* Hf7CN6 (R-3m), -1% biaxial strain in the (0001) plane: DFT-r2SCAN average volume per atom 11.5 Å³/atom
* Pd3Au3Sn2 (R3m): PET-OMat-S (machine-learned potential) average volume per atom 18.1 Å³/atom
* La2YSc3O9 (P-3m1): DFT-PBE average volume per atom 13.6 Å³/atom
* CdNiO2 (Fd-3m): MACE-MPA-0 (machine-learned potential) average volume per atom 11.4 Å³/atom
* Rb6ClBr5 (C2/m): DFT-PBEsol average volume per atom 33.1 Å³/atom
* WCl6 (Im-3m): r²SCAN+rVV10 average volume per atom 34.0 Å³/atom [measured: WCl6 (R-3): volume = 25.50 Å³/atom (diffraction)]
* NaNbS2 (P6_3/mmc), +3% biaxial strain in the (10-10) plane: DFT-r2SCAN average volume per atom 18.7 Å³/atom [measured: unstrained NaNbS2 (P63/mmc): volume = 17.81 Å³/atom (diffraction)]
* ordered Hf0.5Zr0.5C (Cm): DFT-r2SCAN average volume per atom 12.8 Å³/atom
* alpha-Sn (Fd-3m): PET-OMAD-S (machine-learned potential) average volume per atom 34.8 Å³/atom [measured: volume = 34.19 Å³/atom (diffraction)]
* La2PbSnO6 (R-3), +1% biaxial strain in the (0001) plane: DFT (LDA) average volume per atom 15.5 Å³/atom
* La2Ag4SnGa (R-3m): DFT-PBE average volume per atom 23.4 Å³/atom
* GaMgInO4 (R3m): DFT-r2SCAN average volume per atom 11.6 Å³/atom
* MnSnO2Br2 (Pmm2): vdW-DF-cx average volume per atom 20.2 Å³/atom
* L21 TiAlRu2: DFT (LDA) average volume per atom 13.4 Å³/atom
* WMo2N3 (P-6m2), +2% biaxial strain in the (11-20) plane: DFT-PBEsol average volume per atom 10.1 Å³/atom
* K2AgVSe4 (Fddd), -3% biaxial strain in the (001) plane: SevenNet-0 (machine-learned potential) average volume per atom 29.6 Å³/atom [measured: unstrained K2AgVSe4 (Fddd): volume = 28.67 Å³/atom (diffraction)]
* YLaO3 (P3m1): DFT-PBE average volume per atom 15.2 Å³/atom
* ordered Ge0.25Si0.75 (Pmc2_1): MS2 average volume per atom 20.5 Å³/atom
* lithium chloride (P6_3mc), at 4 GPa: PET-MAD-S 1.6 (machine-learned potential) average volume per atom 18.1 Å³/atom [measured: LiCl (Fm-3m) at ambient pressure: volume = 17.00 Å³/atom (diffraction)]
* ordered ZnSn0.5Si0.5O3 (R3): DFT-PBEsol average volume per atom 9.9 Å³/atom
* Ta3BiN4O4 (Cm): DFT-r2SCAN average volume per atom 14.2 Å³/atom
* Ta5P6 (P6_3/mcm): PET-OMat-S (machine-learned potential) average volume per atom 16.8 Å³/atom
* Pt3PdGeSi3 (Pm), +1.5% biaxial strain in the (010) plane: DFT-PBE average volume per atom 15.9 Å³/atom
* ScTaInC (P-6m2), P-6m2 order with 0% unlike pairs: PET-MAD-S 1.6 (machine-learned potential) average volume per atom 16.9 Å³/atom
* Ru3Ni (Pmmm), +2% biaxial strain in the (001) plane: MACE-MPA-0 (machine-learned potential) average volume per atom 13.6 Å³/atom
* neodymium oxide chloride (P4/nmm), +1.5% uniaxial strain along [100]: PET-OMat-S (machine-learned potential) average volume per atom 19.0 Å³/atom [measured: unstrained NdOCl (P4/nmm): volume = 18.25 Å³/atom (diffraction)]
* LaCo2GeSi (P4/nmm): DFT-PBE average volume per atom 16.5 Å³/atom
* alpha-LiH2N (I-4), -4.5% biaxial strain in the (110) plane: PET-MAD-S 1.6 (machine-learned potential) average volume per atom 7.3 Å³/atom [measured: unstrained LiH2N (I-4): volume = 8.13 Å³/atom (diffraction)]
* ordered Ga1.5Al0.5O3 (Cm), -0.5% biaxial strain in the (010) plane: DFT-PBEsol average volume per atom 10.2 Å³/atom
* Al3PAsSb (P3m1): LAK average volume per atom 24.8 Å³/atom
* FeCo3 (P4/mmm): MACE-MPA-0 (machine-learned potential) (remark: doubtful: it relaxed to a cell whose proportions differ from the given one's by over 8%) average volume per atom 11.4 Å³/atom
* zinc-blende aluminum monophosphide (F-43m): GFN1-xTB (tight binding) average volume per atom 21.5 Å³/atom